Computed values

MgHfO3 (R-3) by r2SCAN meta-GGA => calculated band gap 5.62 eV
MgCdZn2Te4 (Cm), (010) slab, film 4.4 angstroms in thickness by PBE0@PBE => calculated band gap 3.84 eV
MnFeTe2 (P-3m1), (10-10) slab, film 7.0 angstroms in thickness by DFT-LDA => density of states within about 0.2 eV of the Fermi energy 0.851 states/eV per atom, degree of spin polarisation around EF -36.85 %, max. atomic spin moment ms 3.249 μ_B
4H-zinc(II) sulfide (P63mc), Se substituting for S (Se_{S}) (site 2 of 2), 1-in-16 replacement by DFT-LDA => a-axis lattice constant 3.753 Å, c lattice constant 12.30 Å, mean dopant–neighbour distance over the 4 closest atoms 2.378 Å, volumetric strain based on volume per atom 1.016 %
TiTa3Al2C2 (P3m1) by DFT (PBEsol) => density of states within about 0.4 eV of the Fermi energy 0.328 states/eV per atom
wurtzite GaSb (P63mc), (11-20) surface, 8.5 Å film by DFT-LDA => CBM depth below vacuum 4.09 eV; vs observed: GaSb (F-43m): electron affinity 4.1 eV
Ru2NiAl3 (Cmmm), (010) slab, film 12.3 angstroms in thickness by MACE-MPA-0 (machine-learned potential) => surface energy σ 2.13 J m-2
zinc-blende beryllium selenide, neutral Be-on-Se antisite defect (Be_{Se}), 54-atom host supercell by rVV10 => M_tot per cell 1.999 μ_B, max. atomic spin moment ms 0.359 μ_B
low cristobalite (silicon dioxide) by HSE06 hybrid DFT => calculated band gap 7.40 eV; vs observed: SiO2 (phase not stated): band gap 9.0 eV (indirect)
SbTaS2Se2 (P-6m2) by r2SCAN+rVV10 => density of states within about 0.4 eV of the Fermi energy 0.516 states/eV per atom
HfSn3O8 (C2/m) by DFT (PBEsol) => formation enthalpy -2.18 eV per atom
InGaSe2 (P63mc) by PET-OMat-S+D3(BJ) (machine-learned potential) (remark: without LO-TO splitting) => highest-frequency Γ mode without LO–TO splitting 261 1/cm
W2S3Se (Cm), sheet, 1 layer by DFT (PBE) => calculated band gap 1.84 eV
Ga2AlN3 (Immm), (010) slab, film 4.2 angstroms in thickness by DFT-LDA => CBM depth below vacuum 3.45 eV
GeSi3O8 (Cmmm), neutral vacancy on the O sublattice (V_{O}) (site 3 of 3), 48-atom host supercell by DFT (PBE) => average outward displacement of the defect's nearest neighbors 0.017 Å, largest displacement of a host atom 0.205 Å
spinel magnesium indium oxide (Fd-3m) by AM05 => hole eff. mass (directional harmonic avg.) 1.476 m₀, shear modulus (VRH average) 56.48 GPa, Hill Young's modulus EH 148.1 GPa, C11 185.8 GPa, C12 102.7 GPa, C44 69.39 GPa
Sb4Se3Te3 (C2/m) by MACE-MPA-0 (machine-learned potential) => lowest zone-center optical phonon frequency (negative if imaginary) 39.57 1/cm
elemental mercury (Hg) (P6/mmm), (11-20) slab, film 5.6 angstroms in thickness by DFT (PBEsol) => CBM depth below vacuum 3.76 eV
GeSi2N4 (Imma) by r2SCAN meta-GGA => a-axis lattice constant 5.574 Å, lattice parameter b 5.594 Å, c lattice constant 7.897 Å
Zn4SSe2Te (P3m1), (11-20) slab, film 8.0 angstroms in thickness by HSE06@PBE => calculated band gap 2.85 eV
NbMo2 (P-3m1), (10-10) slab, film 7.9 angstroms in thickness by DFT (PBE) (remark: doubtful: the cells may differ in a second way, such as a distortion that only some of them made, so their differences needn't come from the stated change) => density of states within about 0.2 eV of the Fermi energy 0.967 states/eV per atom
In4AlAs5 (Cm), neutral vacancy on the As sublattice (V_{As}) (site 3 of 5), 30-atom host supercell by DFT (PBE) => calculated electronic gap between occupied and empty levels 0.000 eV
KSbS2 (C2/c) by DFT (PBEsol) => a-axis lattice constant 8.727 Å, lattice parameter b 9.000 Å, c lattice constant 6.859 Å, calculated density 3.260 g/cm^3, mean nearest-neighbour distance 2.625 Å, lattice angle β of the conventional cell 121.7 degrees; vs observed: a = 8.75, b = 8.98, c = 6.84 Å (on the paper's own axes), density 3.26 g/cm³ (monoclinic, X-ray density)
Hf2ZrMoSe4Te4, sheet by DFT (PBEsol) => density of states within about 0.4 eV of the Fermi energy 0.467 states/eV per atom, degree of spin polarisation around EF 9.59 %, E_mix (reference: HfZrSe2Te2 and HfMoSe2Te2 sheets of the same type) 14.16 meV/atom